DFT results

formula & symmetry & case & method & remark & result & observed \\
\hline
intermetallic NiPtBi$_{3}$ & P2$_{1}$/m & - & DFT (r2SCAN) & - & unit-cell edge length a 7.578 Å; lattice parameter b 4.087 Å; unit-cell edge length c 7.633 Å; ρ 12.44 g/cm^3; nearest-neighbor distance averaged over all atoms 2.739 Å; angle between the a and c axes of the conventional cell 96.09 deg & - \\
cesium silver oxide CsAgO & I4/mmm & keeping the CsAuO lattice & DFT (r2SCAN) & - & calculated energy gap 1.87 eV & - \\
intermetallic NbSn$_{2}$ & I4/mmm & - & DFT (r2SCAN) & - & mean atomic volume 20.7 Å³ per atom & NbSn2 (Fddd): volume 22.19 Å³/atom (diffraction) \\
HfCoPdIn & F-43m & - & DFT (PBEsol) & - & calculated energy gap 0.00 eV & - \\
InAl3S4 & P63mc & +3% biaxial strain in the (0001) plane, other dimensions held & r²SCAN+D3(BJ) & - & mean in-plane stress σ$_{∥}$ (positive = tensile) 3.805 GPa & - \\
intermetallic MnFe$_{3}$PdCo$_{5}$ & Pmm2 & - & DFT (LDA) & doubtful & magnetization M 1.11 Bohr magnetons per atom & - \\
La2Ir4GaGe3 & P-4m2 & - & hybrid DFT (HSE06) & - & calculated energy gap 0.00 eV & - \\
intermetallic NiAu$_{2}$Sn$_{4}$ & R$\bar{3}$m & - & optPBE-vdW & doubtful: it includes the strain energy of another functional's geometry & formation energy from the elements -0.11 eV atom⁻¹ & - \\